{"formula": "alpha-quartz O₂Si", "case": "at 3 GPa", "xc": "LDA", "electron band mass [m₀]": 0.48, "measured": "O2Si (amorphous): electron mass = 0.5 m_e (film, tunnelling effective mass, thermally grown thin oxide, Fowler-Nordheim tunnelling)"}
{"formula": "GeN₃P", "sg": "Amm2", "xc": "MACE-MPA-0 (machine-learned potential)", "modulus of rigidity (Hill average) [GPa]": 105.2, "E_VRH [GPa]": 262.4, "Poisson's ratio from the Hill-averaged bulk and shear moduli": 0.247, "longitudinal wave velocity of the polycrystalline aggregate [km/s]": 8.898, "aggregate shear-wave velocity VS [km/s]": 5.157, "θD from elastic constants [K]": 739.6}
{"formula": "O₄SiZr", "sg": "P4̄m2", "case": "at 3 GPa", "xc": "PBE", "volume per atom [Å³/atom]": 10.3, "measured": "O4SiZr (I41/amd) at ambient pressure: volume = 10.95 Å³/atom (diffraction)"}
{"formula": "GeSi2O6", "sg": "C222", "case": "+2% biaxial strain in the (010) plane", "xc": "PBEsol", "energy relative to the unstrained structure [meV per atom]": 6.146, "average in-plane stress (σxx + σyy)/2 (tensile > 0) [GPa]": 3.517}
{"formula": "HfO₆SnZr", "sg": "P3m1", "xc": "PET-OMAD-S (machine-learned potential)", "volume per atom [Å³/atom]": 10.8}
{"formula": "GeORu₂", "sg": "P6̄m2", "xc": "PBEsol", "electronic DOS in a window of about ±0.2 eV centered on the Fermi energy [states/eV per atom]": 1.039}
{"formula": "Mo₆TaTi", "sg": "P4/mmm", "case": "uniaxial [100] strain of +3%", "xc": "PBEsol", "electronic DOS in a window of about ±0.2 eV centered on the Fermi energy [states/eV per atom]": 0.593}
{"formula": "CaOsS₃", "sg": "Pm3̄m", "xc": "PBE", "volume per atom [Å³/atom]": 21.0}
{"formula": "Co₂CrO₆Pd₃", "sg": "C2/m", "case": "+1.5% biaxial strain parallel to (001), zero out-of-plane strain", "xc": "PET-OMat-S (machine-learned potential)", "energy relative to the unstrained structure [meV per atom]": 5.260, "average in-plane stress (σxx + σyy)/2 (tensile > 0) [GPa]": 4.939}
{"formula": "GaInS₂", "sg": "P6₃mc", "xc": "PBE+D3(BJ)", "electron band mass [m₀]": 0.17}
{"formula": "MoNbPt₂", "sg": "Pm", "case": "+2% biaxial strain parallel to (001), zero out-of-plane strain", "xc": "PBEsol", "electronic DOS in a window of about ±0.2 eV centered on the Fermi energy [states/eV per atom]": 0.910, "energy relative to the unstrained structure [meV per atom]": 21.79, "average in-plane stress (σxx + σyy)/2 (tensile > 0) [GPa]": 11.04}
{"formula": "rock-salt SbSc", "case": "uniaxial [001] strain of +2%", "xc": "revPBE", "electronic DOS in a window of about ±0.2 eV centered on the Fermi energy [states/eV per atom]": 0.179, "avg. Fermi velocity vF [10⁵ m/s]": 6.296, "energy relative to the unstrained structure [meV per atom]": 3.844, "stress along the uniaxial loading direction (positive for tension) [GPa]": 2.440}